Computed values

Within DFT (PBE), a neutral Cd-on-Ga antisite in spinel CdGa2O4 (Fd-3m) (28-atom cell) (remark: doubtful: the moment doesn't fit the electron count, so bands are partly filled on this k-mesh) is found to have a theoretical widest gap near the Fermi level of 1.285 eV and a theoretical gap between filled and empty levels of 0.000 eV. In experiments on undoped CdGa2O4 (Fd-3m), the band gap is 3.5 eV (powder, diffuse reflectance).
Within HSE06+D3(BJ), the neutral point defect V_P in wurtzite InP (periodic cell with 36 atoms) is found to have a theoretical widest gap near the Fermi level of 1.091 eV, a theoretical gap between filled and empty levels of 0.000 eV and a largest spin moment on one atom of 0.048 μB. Experiment gives InP (P63mc) a band gap of 1.42 eV (nanostructure, 300 K, photoluminescence).
Li3NbS4 (P-43m) was studied in HSE06@PBE, where its theoretical widest gap near the Fermi level equals 4.057 eV and its theoretical gap between filled and empty levels equals 4.057 eV.
Within HSE06+D3(BJ), the point defect Zr_La (6-fold site) in La₄Ti₃O₁₂ (No. 148) (substitution level 1/8) is found to have a theoretical widest gap near the Fermi level of 3.180 eV, a net spin moment of the cell of 1 μB and a largest spin moment on one atom of 0.520 μB. In experiments on undoped La4Ti3O12 (R-3), the band gap is 3.95 eV (powder, diffuse reflectance onset).